DFT results

GeSiO4 (space group I-4), +2.4% biaxial strain in the (110) plane, other dimensions held / r2SCAN meta-GGA / calculated band gap 5.37 eV
Zn2SeTe (space group P3m1) / r²SCANh / calculated band gap 1.52 eV [measured: ZnSe0.5Te0.5 (alloy, F-43m): band gap 2.3 eV]
trigonal Se (space group P3221), +1% uniaxial strain along [0001] / r²SCAN+rVV10 (remark: doubtful: it relaxed to a cell whose proportions differ from the given one's by over 8%) / calculated band gap 0.93 eV [measured: unstrained Se (hexagonal selenium, P3121): band gap 1.8 eV (quoted experimental value)]
MgBr₂ (space group P4₂/mnm) / GW (G₀W₀@PBE) / calculated band gap 5.33 eV [measured: MgBr2 (P-3m1): band gap 8.2 eV]
3R-MoS₂ (space group R3m), +1.5% equibiaxial strain in (0001), other strain components zero / GW (G₀W₀@PBE) / calculated band gap 1.13 eV
YScAlN₃ (space group Imm2) / r2SCAN meta-GGA / calculated band gap 0.96 eV
CoPd₂Ni₃ (space group C2), uniaxial strain ∥ [001]: -3% / DFT (PBEsol) / calculated band gap 0.00 eV
Ge₂SeS (space group Pmc2₁), (001) in-plane biaxial strain of +2.4% / HSE06@PBE / calculated band gap 1.78 eV [measured: unstrained Ge2SeS (alloy, Pnma): band gap 1.28 eV (optical absorption)]
In₅As₄Sb (space group R3m) / r²SCAN+rVV10 / calculated band gap 0.00 eV
Hf3ZrO8 (space group C2/m), -1% biaxial strain in the (001) plane / r²SCANh / calculated band gap 5.36 eV
Li4Cl3Br (space group Cmmm) / GW (G₀W₀@PBE) / calculated band gap 7.87 eV
HfZrSiO₆ (space group P3m1), lattice fixed to that of HfZrTiO₆ / DFT (PBE) / calculated band gap 2.50 eV
CsMnP (space group P4/nmm), spins ferromagnetic / PW91 / calculated band gap 0.00 eV
SnSiSe4 (space group C2), +0.5% biaxial strain in the (001) plane / HSE06@PBE / calculated band gap 1.78 eV
Mn₃AlC (space group Pm3̄m), uniaxial strain ∥ [110]: -2.4% / DFT (PBE) / calculated band gap 0.00 eV
Pt₃Hg (space group Pm3̄m), (111) in-plane biaxial strain of +1.6% / DFT-LDA / calculated band gap 0.00 eV
low quartz (SiO₂) / r2SCAN meta-GGA / calculated band gap 6.31 eV [measured: band gap 9.0 eV (quartz, approximate)]
KF (space group Fm-3m) / GW (G₀W₀@PBE) / calculated band gap 9.89 eV [measured: band gap 10.7 eV (rocksalt)]
CaCuOTe (space group Pmmm) / SCAN / calculated band gap 0.00 eV
BN (space group P-6m2), +2% biaxial strain in the (0001) plane / HSE06 hybrid DFT / calculated band gap 5.58 eV [measured: unstrained BN (P-6m2): optical gap 6.04 eV (deep-UV cryogenic micro-photoluminescence of the exciton)]
thortveitite-type Mn₂V₂O₇, uniaxial strain ∥ [010]: -1.2% / SCAN / calculated band gap 0.32 eV [measured: unstrained Mn2V2O7 (beta, monoclinic thortveitite-like, C2/m): band gap 1.75 eV (powder, UV-vis diffuse reflectance)]
SnSi₃CGe₃ (space group Pm) / optB88-vdW / calculated band gap 0.00 eV
CuAlCr₄S₈ (space group F4̄3m), (111) in-plane biaxial strain of -2% / DFT (PBEsol) / calculated band gap 0.00 eV
HfTiO₄ (space group P4̄m2), lattice fixed to that of HfZrO₄ / GW (G₀W₀@PBE) / calculated band gap 3.50 eV [measured: HfTiO4 (orthorhombic, Pbcn): optical gap 3.42 eV (film, annealed, indirect allowed transition, XPS Hf:Ti 0.38:0.62, optical absorption)]